Calculated properties

MnCoNi₂ (space group Pmmm); DFT-PBE (remark: doubtful: it includes the strain energy of another functional's geometry); enthalpy of formation: 0.01 eV per atom
β-Cu2HgI4 (space group I-42m), +2.4% uniaxial strain along [110]; DFT-PBEsol; calculated bandgap energy: 0.58 eV [experiment: Cu2HgI4 (I-42m): band gap = 1.96 eV (film, optical measurement)]
ordered MoS₀.₂₅Se₁.₇₅ (space group Pm); GFN1-xTB (tight binding) (remark: doubtful: it relaxed to a cell whose proportions differ from the given one's by over 8%); average volume per atom: 20.0 Å³/atom
ordered Sn₀.₂Si₀.₈C (space group P3m1), biaxially strained by +0.75% in the (0001) plane; GLLB-SC; calculated direct band gap: 3.364 eV
RbTlV₂O₆ (space group Pm); DFT-r2SCAN; max. atomic spin moment m_s: 0.000 μ_B
ordered Si₀.₅Ge₀.₅ (space group P3̄m1), biaxially strained by +2.4% in the (112̄0) plane; DFT-PBE; unit-cell parameter a: 4.014 Å; c lattice constant: 6.684 Å; mass density: 3.647 g/cm3; average nearest-neighbor distance: 2.444 Å; min. Si–1NN distance: 2.419 Å; d_max from Si to its first coordination shell: 2.490 Å
CdIn2S4 (space group Fd-3m); DFT-PBEsol; electron effective mass m*: 0.11 m₀ [experiment: electron mass = 0.3 m_e (density-of-states, Seebeck effect)]
K2NiF4-type Ca₂SiO₄, biaxially strained by +2% in the (110) plane; MACE-MPA-0 (machine-learned potential); energy relative to the unstrained structure: 9.660 meV atom⁻¹; mean in-plane stress (negative in compression): 6.756 GPa
Ge2SeTe (space group Cm), -2% biaxial strain in the (010) plane; DFT-r2SCAN; d_max from Se to its first coordination shell: 3.173 Å; strain perpendicular to the (010) plane: 0.940 %
VPd₅Br₂, 2D form; DFT-PBEsol; average nearest-neighbor distance: 2.661 Å; z_max − z_min of the atomic positions: 7.273 Å; unit-cell parameter a: 3.892 Å; mean distance between the vanadium site and the 12 closest atoms: 2.695 Å
GaAlO₃ (space group R3m), biaxially strained by +2% in the (0001) plane; DFT-PBEsol; unit-cell parameter a: 3.149 Å; c lattice constant: 34.84 Å; mass density: 4.819 g/cm3; average nearest-neighbor distance: 1.918 Å; min. O–1NN distance: 1.818 Å; d_max from O to its first coordination shell: 2.071 Å
TiSnTaS6 (space group P3m1); DFT (LDA) (remark: doubtful: it includes the strain energy of another functional's geometry); enthalpy of formation: -1.01 eV per atom
Ag₃Cu₃SnGe (space group Pmm2); DFT-PBE; N(E) within ~0.2 eV of E_F: 0.270 states/eV per atom
LuPdGa2 (space group Cmmm); DFT-PBEsol; N(E) within ~0.2 eV of E_F: 0.507 states/eV per atom
MgSnCd₂Se₄ (space group C2/m), under 12 GPa; DFT-PBE; average volume per atom: 20.7 Å³/atom
CoPtNi2Si4 (space group Pm), -1.2% biaxial strain in the (001) plane; SevenNet-0 (machine-learned potential); energy relative to the unstrained structure: 2.282 meV atom⁻¹; mean in-plane stress (negative in compression): -2.387 GPa
Al3P2As (space group P3m1), +2.25% biaxial strain in the (10-10) plane, other dimensions held; PET-MAD-S 1.6 (machine-learned potential) (remark: without LO-TO splitting); highest Γ-point phonon frequency: 416 cm-1
TaMoC₂ (space group R3̄m); PET-OMat-S (machine-learned potential); enthalpy of formation: -0.26 eV per atom
MgHgCl4 (space group P-4m2); PET-OMat-S+D3(BJ) (machine-learned potential); average volume per atom: 27.1 Å³/atom
rock-salt CaSe (space group Fm3̄m); DFT (LDA); average volume per atom: 24.3 Å³/atom
Al₅GaAs₄Sb₂ (space group P1), (100)-plane biaxial strain: +2%, cell clamped out of plane; DFT (LDA) (remark: doubtful); direction-averaged hole mass m_h (harmonic mean): 0.127 m₀
Al3GaO6 (space group R32), R32 order with 46% unlike pairs; DFT-PBE; enthalpy of formation: -2.68 eV per atom
Ge₄N₄OS (space group Cm); DFT-PBEsol; direction-averaged hole mass m_h (harmonic mean): 2.084 m₀
NbTiO₄ (space group Cmmm); DFT-PBE; average volume per atom: 11.3 Å³/atom
Ge; DFT-r2SCAN (remark: doubtful: it includes the strain energy of another functional's geometry); structural energy difference relative to the P43212 form: -167.9 meV atom⁻¹
ordered Cd₀.₂₅Zn₀.₇₅O (space group P1); DFT-PBEsol; unit-cell parameter a: 3.309 Å; lattice parameter b: 5.766 Å; c lattice constant: 6.316 Å; mass density: 6.010 g/cm3; average nearest-neighbor distance: 1.996 Å
ordered HgS₀.₅Se₀.₂₅Te₀.₂₅ (space group P3m1), P3m1 chemical order, 30% hetero-pairs; DFT-PBEsol; relative energy vs. the P3m1 ordering with 40% heteroatomic pairs: -0.072 meV atom⁻¹
zinc-blende HfC (space group F4̄3m); DFT-PBE; average volume per atom: 16.0 Å³/atom
GeHg₂SnO₅ (space group P3m1), under 1.5 GPa; r2SCAN+D3(BJ); volume change: -3.361 %
ZnSe, biaxially strained by +1% in the (111) plane; PBE0; calculated direct band gap: 2.547 eV [experiment: unstrained ZnSe (cubic, F-43m): band gap = 2.8 eV]
cubic BaSnO₃, -0.75% [110] uniaxial strain; DFT-PBEsol; average volume per atom: 14.0 Å³/atom [experiment: unstrained BaSnO3 (Pm-3m): volume = 13.87 Å³/atom (diffraction)]
tetragonal BaTiO₃ (space group P4mm), +1.2% [110] uniaxial strain; DFT-PBEsol; average volume per atom: 12.9 Å³/atom [experiment: unstrained BaTiO3 (P4mm): volume = 12.85 Å³/atom (diffraction)]